First-principles data

B3PW91 gives RbZn4P3 (R-3m) a computed band gap of 1.6 eV. HSEsol predicts that BaMn2Sn2 (I4/mmm) has a computed band gap of 0.0 eV. HSE06 hybrid DFT predicts that YRh3Si2 (P6/mmm) has a computed band gap of 0.0 eV. HSE06 hybrid DFT predicts that Fe3Ir2PdNi6 (Pmm2) (+2.4% biaxial strain in the (001) plane, other dimensions held) has a computed band gap of 0.0 eV. HSE06 hybrid DFT gives SnPSe (Pnna) a computed band gap of 1.9 eV. HSE06 hybrid DFT predicts that ordered Mg0.8Zn0.2S (R3m) (under uniaxial strain of +1.5% in the [11-20] direction, other dimensions fixed) has a computed band gap of 3.8 eV. PBEsol+DMFT predicts that Y2NiAl4Ge2 (I4/mmm) has a computed band gap of 0.0 eV. HSE06 hybrid DFT predicts that Zn2Hg2SeTe3 (P3m1) (at the lattice parameters of Cd2Hg2SeTe3) has a computed band gap of 0.2 eV. r2SCANh predicts that GaAl2Se3 (C2/m) has a computed band gap of 2.6 eV. r2SCAN+D3(BJ) gives V2S5 (Pmmn) a computed band gap of 0.6 eV. SOGGA predicts that RbAuI4O12 (C2) has a computed band gap of 2.3 eV. In the lab, RbAuI4O12 (C2) shows a band gap of 2.5 eV. DFT (PBEsol) gives YCo5 (P6/mmm) (under uniaxial strain of +1.5% in the [11-20] direction, other dimensions fixed) a computed band gap of 0.0 eV. HSE06 hybrid DFT predicts that LuSeO3F (P-1) (remark: doubtful) has a computed band gap of 5.5 eV. optPBE-vdW predicts that TiBi2ScO6 (R3) has a computed band gap of 0.0 eV. HSE06 hybrid DFT gives GaSc2N3 (Cmcm) a computed band gap of 2.2 eV. HSE12s+SOC gives Hf3VCo2Ge3 (Amm2) a computed band gap of 0.0 eV. r2SCAN+SOC predicts that CuZnGa2 (Cmcm) has a computed band gap of 0.0 eV. MS-PBEl gives Ca2Ag2CuNi7 (Pm) a computed band gap of 0.0 eV. HISS predicts that MnSiN2 (P63/mmc) (at the lattice parameters of MnCN2) has a computed band gap of 0.0 eV. As measured, unstrained MnSiN2 (Pna21) has a band gap of 3.5 eV (powder, diffuse reflectance). HSE06 hybrid DFT predicts that CuInI4 (C2/m) (external pressure of 2 GPa) has a computed band gap of 0.5 eV. SCAN predicts that AlVO4 (Cmcm) has a computed band gap of 3.5 eV. HSE06 hybrid DFT gives In2Te3 (I41md) a computed band gap of 1.9 eV. In the lab, In2Te3 (F-43m) shows a band gap of 1.0 eV (298 K). r2SCAN+rVV10 gives WPtNi2Al4 (R3m) (+2.25% [11-20] uniaxial strain) a computed band gap of 0.0 eV. rev-vdW-DF2 gives W2Pb2S5Se3 (P3m1) (on the lattice of W2Sn2S5Se3) a computed band gap of 0.0 eV. r2SCAN+rVV10 predicts that Cu4AgGa (Cmmm) (on the lattice of Au4AgGa) has a computed band gap of 0.0 eV. r2SCAN meta-GGA gives BiHf5N4 (C2/m) a computed band gap of 0.0 eV. WC gives AgHgPS2O2 (C2) a computed band gap of 1.3 eV. r2SCANh gives Ca2CdPBi (Cmc21) (-1.5% [100] uniaxial strain) a computed band gap of 0.9 eV. M08-SO predicts that InGaPAs (Pmm2) has a computed band gap of 2.7 eV. DFT (PBEsol) predicts that AgGa2S3Br (Cm) has a computed band gap of 1.1 eV. PBEsol+D3 gives Ag2In4BiSbTe4 (C222) a computed band gap of 0.0 eV. DFT (PBEsol) predicts that MoIrNi (P21/m) (under biaxial strain of -1.5% in the (001) plane, other dimensions fixed) has a computed band gap of 0.0 eV.